With LDA, we obtain for the (110) surface of AlN [F-43m] (12.4 Å film) an ionization energy of 5.9 eV. As measured, AlN (P63mc) has an ionisation energy of 9.5 eV (air-exposed epitaxial film, unchanged after sputter and anneal, synchrotron ARUPS).

With LDA, we obtain for a neutral monovacancy (VC) (site 1 of 2) in hexagonal graphite (C) (36-atom simulation cell, with respect to the elemental phases) (remark: doubtful: it includes the strain energy of another functional's geometry) a defect formation energy of 8.2 eV.

Calculations on a (0001) slab of iron oxide (Fe2O3) [R-3c, rhombohedral] (t_film = 8.9 Å) with WC yield a work function of 3.4 eV. Measurements on the (0001) surface of Fe2O3 (R-3c) find a work function of 4.5 eV (α, single crystal, (0001) face, ion-bombarded surface).

Calculations on the (11-20) surface of CdZnSSe [R3m] (8.0 Å film) with PBE (remark: doubtful: it includes the strain energy of another functional's geometry) yield a surface energy of 0.3 J/m2.

Calculations on MoS3Se3W2 [Cm, monoclinic] with PET-OMat-S+D3(BJ) (machine-learned potential) yield an energy of formation of -0.8 eV/atom.

Calculations on Na2CO3 [C2/m] with MACE-MPA-0+D3(BJ) (machine-learned potential) yield a volume of 12 Å³/atom. As measured, it has a volume of 11.52 Å³/atom (diffraction).

Calculations on Ge5SiTa3 [C2, monoclinic] with PET-OMat-S (machine-learned potential) yield a lowest optical phonon at the zone centre (negative if imaginary) of 85.63 cm⁻¹.

With r2SCAN, we obtain for a (11-20) slab of gallium aluminum arsenide (Ga2Al3As5) [Cm, monoclinic] (t_film = 4.0 Å) a surface energy of 0.6 J/m2.

Calculations on Te substituting for P in Al2NP [R3m] (1 in 7) with PBE yield a lattice constant a of 3.511 Å, a lattice constant c of 17.72 Å, a mean distance from the doped site to its 4 nearest neighbours of 2.551 Å and a change in volume per atom of 2.965 %.

Calculations on the (11-20) SSeSn2 surface [R-3m, rhombohedral] (t_film = 8.3 Å) with HSE06 yield a theoretical smallest direct gap of 1.313 eV.

With PW91, we obtain for the (010) surface of Co4Pd [Immm] (7.1 Å film) a density of states within about 0.2 eV of the Fermi level of 1.224 states/eV per atom, a spin polarisation near the Fermi level of -76.85 % and a largest spin moment on one atom of 1.922 μB.

With PBE, we obtain for ZrGeTe [P4/nmm] a volume of 22 Å³/atom. When it is measured, the volume is 21.42 Å³/atom (diffraction).

Calculations on As substituting for Se in BiSeI [Pnma] (12.5% As) with PBE+D3(BJ) yield a lattice constant a of 8.666 Å, a lattice constant b of 4.199 Å, a lattice constant c of 10.46 Å, a mean distance from the doped site to its 3 nearest neighbours of 2.814 Å and a change in volume per atom of -0.467 %.

Calculations on a phosphorus substitutional on oxygen (PO) in pyrite-type AlHO2 (1 of 16 replaced) with r2SCAN+rVV10 yield a net spin moment of the cell of 1 μB and a largest spin moment on one atom of 0.183 μB.

Calculations on the (11-20) intermetallic RhPt surface [R-3m, rhombohedral] (t_film = 5.4 Å) with PBEsol yield a mean distance to the nearest neighbour of 2.601 Å, a distance between the film's outermost nuclei of 3.946 Å and a shortest distance between two atoms of 2.588 Å.

With SevenNet-0 (machine-learned potential), we obtain for a sheet of VSnS4 [P2/m] (1 layer) (remark: doubtful: it includes the strain energy of another functional's geometry) an energy of formation of -0.6 eV/atom.

With r2SCAN+D3(BJ), we obtain for a sulfur substitutional on phosphorus (SP) in CdPSe3 [R-3, rhombohedral] (doped with 25% sulfur) a lattice constant a of 6.567 Å, a lattice constant c of 19.83 Å, a mean distance from the doped site to its 4 nearest neighbours of 2.357 Å and a change in volume per atom of -0.011 %.

With rev-vdW-DF2, we obtain for a nanosheet of HfSSe5Sn2 [Cm, monoclinic] (1L) an energy of formation of -0.6 eV/atom.

With MS2, we obtain for the (110) intermetallic IrRh surface [Pmmm, orthorhombic] (t_film = 4.4 Å) a density of states within about 0.2 eV of the Fermi level of 1.569 states/eV per atom.

Calculations on a nanosheet of α-GeSe (thickness of 4 layers) with PBE0@PBE yield a theoretical smallest direct gap of 2.018 eV. As measured, GeSe (Pnma) has a smallest direct gap of 1.52 eV (nanostructure, 4 layers, diffuse reflectance).

With PBEsol, we obtain for the (001) surface of RuO2 [P42/mnm] (6.2 Å film) (remark: doubtful: it includes the strain energy of another functional's geometry) a surface energy of 1.9 J/m2.

With PBE, we obtain for a neutral vacant zinc site (VZn) in magnesium cadmium zinc oxide (Mg2CdZnO4) [Cm, monoclinic] (32-atom supercell) a net spin moment of the cell of 2 μB and a largest spin moment on one atom of 0.381 μB.

With PET-OMAD-S+D3(BJ) (machine-learned potential), we obtain for calcium cadmium phosphide (CaCd2P2) [P-3m1, trigonal] a volume of 21 Å³/atom. Experimentally, it has a volume of 22.28 Å³/atom (diffraction).

Calculations on a (010) slab of titanium vanadium silicide (TiVSi4) [Amm2, orthorhombic] (t_film = 3.5 Å) with PW91 yield a work function of 4.6 eV.

With PBE+rVV10L, we obtain for neutral interstitial silicon (Si_{i}) in cobalt nickel silicide (Co2NiSi6) [I4/mmm, tetragonal] (45-atom supercell) a density of states within about 0.4 eV of the Fermi level of 0.219 states/eV per atom.

Calculations on Ru substituting for Ta in TaNbO5 [Pmc21] (1 in 4) with PBEsol yield a substitution energy of 8.2 eV.

Calculations on the (11-20) Al3AsP2 surface [P3m1, trigonal] (t_film = 7.9 Å) with HSE06 yield a theoretical smallest direct gap of 2.181 eV.

With rVV10, we obtain for neutral interstitial copper (Cu_{i}) in beta-OPb [Pbcm, orthorhombic] (32-atom cell, Pb-rich growth conditions) a defect formation energy of 2.3 eV.

Calculations on a neutral platinum antisite on the cobalt site (PtCo) in CoGe2Pt3Si2 [Pm, monoclinic] (32-atom simulation cell, with respect to the elemental phases) with r2SCAN (remark: doubtful: it includes the strain energy of another functional's geometry) yield a defect formation energy of -0.3 eV.

Calculations on Cd2Mg2Se3Te [C2, monoclinic] with PET-OMat-S (machine-learned potential) yield a shear modulus (Hill average) of 15.15 GPa, a Young's modulus (Hill average) of 40.57 GPa, a highest zone-centre vibration of the computed cell of 272.7 cm⁻¹, an energy of mixing from MgCdTe2 and MgCdSe2 in the I-42d structure of 8.131 meV/atom, a Poisson's ratio (Hill average) of 0.339 and a longitudinal speed of sound in a polycrystal of 3.754 km/s.

With PBE, we obtain for an antimony substitutional on titanium (SbTi) in rubidium potassium titanium chloride (RbKTiCl6) [F-43m, cubic] (1 of 4 replaced) a net spin moment of the cell of 0.992 μB and a largest spin moment on one atom of 0.211 μB.

With vdW-DF2, we obtain for neutral interstitial oxygen (O_{i}) in As2Ga3P [P3m1, trigonal] (24-atom supercell under -0.75% (0001) biaxial strain ({111} of the parent cubic lattice), pure-element chemical potentials) (remark: doubtful: it includes the strain energy of another functional's geometry) a defect formation energy of -1.1 eV.